Calculated properties

* NbOI2 [C2], two-dimensional crystal, 2-layer: HSE06@PBE ionization energy 5.49 eV
* ordered Sb2Se1.5Te1.5 [Cm], two-dimensional crystal, 3-layer: LDA (remark: doubtful) ionization energy 4.81 eV
* HfSnO4 [Cmmm], (010) surface, 13.6 Å film: PBEsol ionization energy 7.36 eV
* orthorhombic ZnGeN2, (100) facet, t_film = 8.2 Å: revPBE+D3(BJ) ionization energy 5.41 eV
* Al6C3SeS2, (10-10)-cut slab, ~10 Å thick ({11-20} of the parent hexagonal lattice), outermost Al replaced by Sc: PBE ionization energy 3.35 eV
* cadmoselite (CdSe), (10-10) facet, t_film = 7.6 Å: PBEsol ionization energy 5.75 eV [lab value: CdSe (P63mc): ionisation energy = 6.6 eV (photoemission threshold)]
* MgGeN2 [R3m], (11-20) facet, t_film = 8.0 Å: PBEsol ionization energy 4.99 eV
* GaIn3Te2Se2 [C2], (100) facet, t_film = 4.1 Å: r2SCAN ionization energy 5.51 eV
* ordered GeS0.4Te0.6 [Cm], (010) facet, t_film = 6.0 Å: HSE06@PBE ionization energy 4.92 eV
* AlGa2NP2, (010)-cut slab, ~7 Å thick, indexed on the ordered crystal's axes: PBE+D3(BJ) ionization energy 5.53 eV
* cubic SbNa3 [Fm-3m], (110) facet, t_film = 5.3 Å: PBE ionization energy 2.99 eV [lab value: SbNa3 (P63/mmc): ionisation energy = 3.1 eV (film, photoelectric threshold energy, photoemission threshold)]
* TiO2-II [Pbcn], (100) surface, 6.9 Å film: LDA ionization energy 7.99 eV [lab value: TiO2 (anatase, I41/amd): ionisation energy = 7.3 eV (valence band maximum relative to vacuum)]
* β-Ga2O3 [C2/m], (100) facet, t_film = 18.2 Å: PBE ionization energy 7.02 eV
* In4AlP2As3 [I-4m2], (100) surface, 6.3 Å film: PBEsol ionization energy 5.06 eV
* Sn3MgO4 [I4mm], two-dimensional crystal, 2-layer: LDA (remark: doubtful) ionization energy 4.45 eV
* wurtzite HgTe [P63mc], (10-10) surface, 4.0 Å film: revPBE ionization energy 4.87 eV [lab value: HgTe (F-43m): ionisation energy = 5.5 eV (photoelectric threshold)]